At the PET-OMat-S (machine-learned potential) level, cubic SnP shows a volume of 22 A^3/atom. According to DFT (PBEsol), Ga2SbCl in R-3m has a volume of 24 A^3/atom. At the DFT (PBEsol) level, Ni shows a volume of 10 A^3/atom. Measurements on it find a volume of 10.94 Å³/atom (293 K, diffraction). At the SevenNet-0 (machine-learned potential) level, L11 CoPt in R-3m (-1.5% uniaxial strain along [0001]) shows a volume of 14 A^3/atom. As measured, unstrained CoPt (P4/mmm) has a volume of 13.34 Å³/atom (diffraction). According to PBE+D3, Mg2SiGeN4 in Pc has a volume of 11 A^3/atom. According to DFT (PBE), In3GaP4 in R3m has a volume of 25 A^3/atom. According to rVV10, Zn3BN3 in P4/mmm has a volume of 11 A^3/atom. At the DFT (PBEsol) level, AuPd2Ge in Fm-3m shows a volume of 15 A^3/atom. According to PET-MAD-S 1.6 (machine-learned potential), simple cubic As has a volume of 20 A^3/atom. Experimentally, As (R-3m) has a volume of 21.30 Å³/atom (4 K, diffraction). According to DFT (PBE), ScTaO4 in P21/c has a volume of 12 A^3/atom. According to PET-MAD-S 1.6 (machine-learned potential), Sr3MgPtO6 in R-3c has a volume of 14 A^3/atom. Experiment gives Sr3MgPtO6 (R-3c) a volume of 13.56 Å³/atom (293 K, diffraction). At the Tersoff (force field) level, SiO2 in C2/c (-4.5% strain applied along the [010] axis) shows a volume of 15 A^3/atom. Experimentally, unstrained SiO2 (C2/c) has a volume of 17.22 Å³/atom (diffraction). According to r2SCAN meta-GGA, LaLuAl2O6 in Fm-3m has a volume of 10 A^3/atom. At the WC level, AlGaB2As4 in P-42m shows a volume of 18 A^3/atom. At the DFT-LDA level, Pb4S2SeTe in Pm shows a volume of 28 A^3/atom. According to DFT (PBE), Mn2Cu3Ni3 in P-4m2 has a volume of 12 A^3/atom. According to DFT (PBEsol), CdPbS2 in P3m1 has a volume of 29 A^3/atom. According to rigid-ion Morse (force field), GeSi2O6 in C222 (+2.25% (001) biaxial strain) has a volume of 15 A^3/atom. According to DFT (PBEsol), K2Br3 in R-3c (at a pressure of 8 GPa) has a volume of 25 A^3/atom. At the SevenNet-l3i5 (machine-learned potential) level, GaSnP2 in R-3m (at a pressure of 7.5 GPa) shows a volume of 18 A^3/atom. According to rev-vdW-DF2, Mo4SSe7 in Pm (+2.4% uniaxial strain along [100]) has a volume of 21 A^3/atom. According to DFT-LDA, LiZn7 in P-6m2 has a volume of 13 A^3/atom. According to PET-OMat-S (machine-learned potential), GeMoCSn in Pmm2 has a volume of 19 A^3/atom. According to rev-vdW-DF2, CuSnO2 in P4mm (+1% (001) biaxial strain) has a volume of 16 A^3/atom.